{"compound": "tetragonal Li₂Tl₂SeTe", "space_group": "P4mm", "system": "in the unit cell of K₂Li₂SeTe", "method": "MN12-SX", "theoretical bandgap energy [eV]": 1.4}
{"compound": "CrMoRu6", "space_group": "P-6m2", "system": "+1% uniaxial strain along [11-20]", "method": "HSE", "remark": "doubtful: the cell isn't fully relaxed", "theoretical bandgap energy [eV]": 0.0}
{"compound": "tetragonal GaInCu₂S₄", "space_group": "I4̄2m", "system": "under 4.5 GPa pressure", "method": "HSEsol", "theoretical bandgap energy [eV]": 1.6}
{"compound": "rhombohedral Cd₄MgSeTe₄", "space_group": "R3m", "method": "GW (G₀W₀@r2SCAN)", "theoretical bandgap energy [eV]": 1.5}
{"compound": "monoclinic Ge₂Te₅", "space_group": "C2/m", "method": "GGA-PBEsol", "theoretical bandgap energy [eV]": 0.0}
{"compound": "rhombohedral barium hexafluoronickelate(IV)", "space_group": "R3̄m", "system": "ε_biax = +4.5% in the (0001) plane", "method": "AM05", "theoretical bandgap energy [eV]": 1.5}
{"compound": "tetragonal Ni₂PdRhGe₂", "space_group": "P4mm", "system": "uniaxial strain ∥ [100]: +0.75%", "method": "LAK", "theoretical bandgap energy [eV]": 0.0}
{"compound": "orthorhombic Sn₇Gd₃", "space_group": "Cmmm", "method": "HSE", "theoretical bandgap energy [eV]": 0.0}
{"compound": "Tl2SbBi", "space_group": "F-43m", "method": "HSE", "theoretical bandgap energy [eV]": 0.0}
{"compound": "orthorhombic Ni₂MnSc₂", "space_group": "Immm", "method": "GGA-PBEsol", "remark": "not the ground state", "theoretical bandgap energy [eV]": 0.0}
{"compound": "calcium ferrite-type CaAl2O4", "space_group": "Pnma", "method": "EV93", "theoretical bandgap energy [eV]": 5.2}
{"compound": "tetragonal Pb₂Ba₂As₂O", "space_group": "I4/mmm", "system": "in the unit cell of Ba₂Ca₂As₂O", "method": "MS-PBEl", "theoretical bandgap energy [eV]": 0.0}
{"compound": "LiMgLa2Ru2Si4", "space_group": "C222", "system": "-1.5% biaxial strain in the (001) plane", "method": "r²SCAN", "theoretical bandgap energy [eV]": 0.0}
{"compound": "Fe3As2O8", "space_group": "P-1", "system": "+2% biaxial strain in the (001) plane, other dimensions held", "method": "HISS", "theoretical bandgap energy [eV]": 3.7}
{"compound": "tetragonal AuUSb₂", "space_group": "P4/nmm", "system": "ε_biax = +1% in the (001) plane", "method": "HSE", "theoretical bandgap energy [eV]": 0.0}
{"compound": "hexagonal Ga₄Se₃S", "space_group": "P6₃mc", "system": "uniaxial [11̄00] strain of +2.4%, laterally clamped", "method": "HSE06+D3(BJ)", "theoretical bandgap energy [eV]": 1.7}
{"compound": "orthorhombic Cd₃GeS₃Te", "space_group": "Amm2", "system": "ε_biax = -1.5% in the (001) plane", "method": "HSE", "theoretical bandgap energy [eV]": 1.5}
{"compound": "YAgSeTe", "space_group": "R-3m", "system": "on the lattice of LaAgSeTe", "method": "GAM", "theoretical bandgap energy [eV]": 1.6}
{"compound": "monoclinic SnGeSeTe", "space_group": "Pm", "system": "ε_biax = +1.5% in the (001) plane", "method": "HSE", "theoretical bandgap energy [eV]": 1.0}
{"compound": "monoclinic AuCuV₁₀", "space_group": "C2/m", "system": "strained +4.5% in shear between [010] and [100]", "method": "HSE", "theoretical bandgap energy [eV]": 0.0}
{"compound": "rhombohedral WY₆O₁₂", "space_group": "R3̄", "system": "uniaxial [0001] strain of +2%, laterally clamped", "method": "GLLB-SC", "theoretical bandgap energy [eV]": 5.2}
{"compound": "hexagonal Mo₃WSe₈", "space_group": "P6̄m2", "system": "(0001)-plane biaxial strain: -3%, cell clamped out of plane", "method": "M06-SX", "theoretical bandgap energy [eV]": 1.6}
{"compound": "hexagonal RbTe", "space_group": "P6̄2m", "system": "under 0.5 GPa pressure", "method": "HSE12", "theoretical bandgap energy [eV]": 1.5}
{"compound": "Pb2Zn2S3Te", "space_group": "Amm2", "method": "vdW-DF-cx", "theoretical bandgap energy [eV]": 0.3}
{"compound": "orthorhombic AgNCO", "space_group": "Cmcm", "system": "under 2 GPa pressure", "observed": "AgNCO (Cmcm) at ambient pressure: optical gap 4.0 eV (optical)", "method": "r2SCAN+D3(BJ)", "theoretical bandgap energy [eV]": 2.0}
{"compound": "orthorhombic FeScC₂", "space_group": "Amm2", "system": "in the unit cell of ErFeC₂", "method": "HSE03", "theoretical bandgap energy [eV]": 0.0}
{"compound": "hexagonal ZrHfB₄", "space_group": "P6/mmm", "system": "ε_biax = -3% in the (101̄0) plane", "method": "HISS", "theoretical bandgap energy [eV]": 0.0}
{"compound": "R-niobium pentoxide", "system": "(100)-plane biaxial strain: +1.5%, cell clamped out of plane", "observed": "unstrained Nb2O5 (U3O8 type): band gap 3.3 eV", "method": "DD-r2SCANH", "theoretical bandgap energy [eV]": 4.8}
{"compound": "orthorhombic Ga₄N₂PSb", "space_group": "Amm2", "method": "HSE", "theoretical bandgap energy [eV]": 0.0}
{"compound": "orthorhombic AgCsSe", "space_group": "Cmcm", "method": "LDA", "theoretical bandgap energy [eV]": 1.7}
{"compound": "Ti6Y2N", "space_group": "P-3m1", "system": "on the lattice of Ti6In2N", "method": "HSE", "theoretical bandgap energy [eV]": 0.0}
{"compound": "cubic IrCuCs₂I₆", "space_group": "Fm3̄m", "method": "r²SCAN", "remark": "doubtful: the gap is so narrow that the bands may be crossed or inverted", "theoretical bandgap energy [eV]": 0.1}